Task: estimate the r2SCAN result for Tb₂Co₂Ge (space group Cmmm, No. 65) (remark: 4f moments left out).
Answer: largest atomic moment 1.58 μB, magnetisation 0.00 T, size of the spin polarisation at Fermi level 0.00 % and lead of parallel spins over the best other order -45 meV per magnetic atom

Task: estimate the r2SCAN result for Zr5VSb2 (space group I4/mcm).
Answer: formation energy -0.56 eV/atom

Task: estimate the r2SCAN+rVV10 result for CsAuTe (space group Pmma, No. 51).
Answer: volume 38.9 Å³/atom
Experimentally, CsAuTe (Pmma) has a volume of 39.55 Å³/atom (diffraction).

Q: What does r2SCAN give for Zn4Se3S (space group R3m)?
A: The lattice thermal conductivity along a at 300 K by the Boltzmann equation in r2SCAN is 16.01 W/(m K), the lattice thermal conductivity along b at 300 K by the Boltzmann equation in r2SCAN is 16.01 W/(m K), the lattice thermal conductivity along c at 300 K by the Boltzmann equation in r2SCAN is 14.35 W/(m K), the free path beyond which half of the heat is carried at 300 K by the Boltzmann equation in r2SCAN is 214.6 nm, the mean lattice thermal conductivity with one isotope of each element at 300 K by the Boltzmann equation in r2SCAN is 16.13 W/(m K) and the share of the heat-carrying phonons' scattering that is by four-phonon collisions in r2SCAN at 300 K is 14.2 %.

Q: What does BSE on r2SCAN give for Bi₂O₂(C₄O₄) (space group C2/m, No. 12)?
A: The linear dichroism of the C K edge is 16.80 Mb and the depth of the C K edge's first peak under the conduction band by the Bethe-Salpeter equation is 2.5 eV.

Q: What does r2SCAN, from the optical spectrum give for W3Mn20C6 (space group R-3m)?
A: The plasma energy of the free electrons is 1.31 eV.

Q: What does Ziman's formula (on r2SCAN's electron-phonon coupling, with PBEsol's spin-orbit correction) give for HfCuSi₂ (space group P4/nmm, No. 129)?
A: The rise of the phonon-limited resistivity with temperature at 300 K is 0.394 % per K.

Task: estimate the r2SCAN result for Y₆Te₂S(100) surface (space group P2₁/c, No. 14).
Answer: surface energy 0.89 J/m2

Task: estimate the r2SCAN+rVV10 result for Ba2Ag2Te3 (space group C2/m).
Answer: lattice thermal conductivity in its best direction at 300 K by the Boltzmann equation in r2SCAN 0.56 W/(m K)

Q: What does an optimally tuned hybrid (PBE-based, with a spin-orbit correction) give for X2-Y₂SiO₅?
A: The calculated excess of the least direct gap over the band gap, by the optimally tuned hybrid is 0.00 eV.

Q: What does r2SCAN give for the (101) surface of CdZn2O3 (space group Cc)?
A: The surface energy is 1.03 J/m2.

Q: What does r2SCAN give for Fe3Co7 (space group C2/m)?
A: The density is 8.57 g/cm³, the energy above competing phases is 17 meV/atom, the cohesive energy is 4.82 eV/atom and the states at Fermi level is 0.71 per eV per atom.

Task: estimate the r2SCAN result for ScV₂Al₄(110) surface (space group I4/mmm, No. 139).
Answer: surface energy 1.78 J/m2

Task: estimate the r2SCAN+rVV10 result for Sr4SiAs4 (space group P-43n).
Answer: calculated band gap 1.41 eV

Q: What does r2SCAN give for mullite-type Bi₂Fe₄O₉?
A: The quadrupole splitting of ⁵⁷Fe is 0.79 mm/s.

Task: estimate the HSEsol result for Al₂SbAs (space group P4̄m2, No. 115) (remark: without LO-TO splitting).
Answer: highest zone-center phonon 371 cm-1

Q: What does r2SCAN, quasi-harmonic to first order give for Sc₂Ni₃ (space group Cmce, No. 64)?
A: The mean linear thermal expansion at 300 K by r2SCAN is 11.77 10⁻⁶/K, the mean linear thermal expansion from 300 to 1000 K by r2SCAN is 12.5 10⁻⁶/K, the mean Grüneisen parameter at 300 K by r2SCAN is 1.69 and the thermal pressure coefficient at 300 K by r2SCAN is 4.46 MPa/K.

Q: What does r2SCAN give for GaIrO₄ (space group I4₁md, No. 109)?
A: The formation energy is -1.35 eV/atom.

Task: estimate the r2SCAN result for Hf₅Sb₄ (space group P6₃/mcm, No. 193).
Answer: density 11.78 g/cm³, energy above competing phases 92 meV/atom, cohesive energy 5.17 eV/atom and states at Fermi level 0.68 per eV per atom

Task: estimate the r2SCAN result for NaSrBP₂O₈ (space group Cc, No. 9).
Answer: magnetic moment 0.00 μB/atom

Task: estimate the r2SCAN result for Fe₃GaSi₂(303̄1) surface (space group P6/mmm, No. 191).
Answer: surface energy 1.97 J/m2

Task: estimate the r2SCAN result for Mg₂Rh₃Al (space group P3̄m1, No. 164).
Answer: formation energy -0.76 eV/atom

Q: What does Eliashberg theory (on r2SCAN's linear response, with PBEsol's spin-orbit correction) give for W₂Si (space group I4/mcm, No. 140) (spin-orbit: if heavy)?
A: The superconducting temperature by isotropic Eliashberg theory is 2.9 K, the superconducting temperature by anisotropic Eliashberg theory in r2SCAN, with any correction for spin-orbit coupling is 3.0 K, the electron-phonon coupling λ is 0.60, the logarithmic mean energy of the phonons that couple in r2SCAN, with any correction for spin-orbit coupling is 16.7 meV, the Sommerfeld coefficient γ in r2SCAN, with any correction for spin-orbit coupling is 6.02 mJ/(mol K²) and the London penetration depth without defects in r2SCAN, with any correction for spin-orbit coupling is 46 nm.

Task: estimate the r2SCAN result for Sc₃SiS₂ (space group Immm, No. 71).
Answer: phonon-limited resistivity at 300 K along the best direction in r2SCAN, with any correction for spin-orbit coupling 15.45 μΩ cm

Q: What does r2SCAN give for the (110) surface of Ni2TiSi (space group Fm-3m) (no spin)?
A: The work function is 4.21 eV.

Task: estimate the r2SCAN result for HfZrCN (space group R3m, No. 160).
Answer: shear modulus 189 GPa and Young's modulus 455 GPa

Q: What does G0W0 from r2SCAN give for Hf₂Se₃ (space group Cc, No. 9)?
A: The narrowing of the bands at the Fermi level by G0W0 from r2SCAN is -1 %, the occupied bandwidth by G0W0 from r2SCAN is 7.58 eV and the quasiparticle weight Z at the Fermi level by G0W0 from r2SCAN is 0.692.

Task: estimate the Boltzmann equation in the hybrid HSE06, with Ir's mass set to 56 result for FeIrO₄ (space group Cmmm, No. 65) (temperature: 300, mass of: Ir, mass: 56.0) (remark: without scattering by spins).
Answer: lattice thermal conductivity along b at 300 K by the Boltzmann equation in HSE06, with one element's mass changed 24.10 W/(m K) and lattice thermal conductivity along c at 300 K by the Boltzmann equation in HSE06, with one element's mass changed 37.22 W/(m K)

Q: What does r2SCAN give for NaAg₄Ga₂(112) surface (space group I4/mmm, No. 139)?
A: The work function is 3.44 eV.

Task: estimate the r2SCAN+rVV10 result for Ba₅SbTe₂I₂ (space group C2/m, No. 12).
Answer: magnetic moment 0.00 μB/atom

Task: estimate the Slack's formula on r2SCAN's elastic constants result for Te2O5 (space group P21).
Answer: lattice thermal conductivity at 300 K by Slack's formula 7.4 W/(m K)

Task: estimate the r2SCAN+rVV10 result for In₅Te₆ (space group R3̄m, No. 166).
Answer: magnetic moment 0.00 μB/atom